Simulation summary

The (10-10) surface of hexagonal close-packed lead (17.9 Å film) was studied in PBEsol, where its WF equals 3.79 eV. In the lab, Pb (Fm-3m) shows a work function of 4 eV (approximate value).
The (1 1 0) surface of Co1 Fe1 Pt2 (Pmmm, orthorhombic) (6.6 Å film) was studied in PBE (remark: doubtful), where its magnetic moment equals 1.46 μB per atom.
A two-dimensional (2D) nanosheet of S3 Sb4 Se3 was studied in r2SCAN (remark: doubtful), where its conduction band minimum below the vacuum level equals 4.68 eV.
HZO (P2_12_12_1, orthorhombic) was studied in SevenNet-l3i5 (machine-learned potential), where its E_f equals -3.44 eV per atom.
Within LDA, a Bi_Mo center in Mo1 Te4 W1 (P-6m2, hexagonal) (under -1.5% of biaxial strain in the (0001) plane, 1 in 4) is found to have a calculated E_gap (HOMO-LUMO) of 0.000 eV.
Within PBE, the (10-10) surface of NiAs-type chromium antimonide (7.0 Å film) (remark: doubtful: a reported test of magnetic order or of stability may not show what is said of it) is found to have a spin polarization near the Fermi level of 61.65 %.
Within MACE-MPA-0 (machine-learned potential), Sn substituting for Si in stishovite (SiO2) (P42/mnm) (1 in 16) is found to have a substitutional energy of 4.67 eV.
marcasite-type RuP2 (Pnnm) was studied in HSEsol, where its calculated band gap Eg equals 1.18 eV. Measurements on it find a band gap of 0.8 eV (298 K, handbook value).